DFT results

Formula & Space group & System & experiment & Method & Remark & Result \\
\hline
ordered Sn0.25Ge0.75O2 & C222, orthorhombic & - & - & rigid-ion Morse (force field) & - & ΔH_mix relative to SnO2 (I41/amd) and GeO2 (I41/amd) 23.18 meV/atom \\
ordered Ge0.5Si0.5O2 & P2/c, monoclinic & neutral silicon-site vacancy, calculated in a cell of 24 atoms & - & GGA-PBE & - & total spin magnetic moment of the cell 4 μB; maximum site-projected spin moment 0.456 μB \\
ordered W0.5Mo0.5Se2 & P-6m2, hexagonal & molybdenum-site niobium, substituted fraction x = 1/4 & - & PBE+D3(BJ) & - & substitution energy E_sub -0.5 eV \\
KF & Fm-3m & - & volume = 19.11 Å³/atom (diffraction) & GGA-PBE & - & cell volume per atom 20 Å3/atom \\
Ge2Sn3Si3 & R3m & - & - & PET-OMAD-S (machine-learned potential) & - & bulk modulus 59 GPa \\
ZrNb & P21/m & (001) surface, 17.0 Å film & - & GGA-PBE & - & work function 3.4 eV \\
Mo6CoAl & Pm-3 & - & - & MACE-MPA-0 (machine-learned potential) & - & cell volume per atom 15 Å3/atom \\
TaS2 & - & neutral S vacancy in a sheet, under +4% of biaxial strain in its plane, 36-atom cell & - & GGA-PBE & doubtful: the moment doesn't fit the electron count, so bands are partly filled on this k-mesh & total spin magnetic moment of the cell 1.228 μB; maximum site-projected spin moment 0.093 μB \\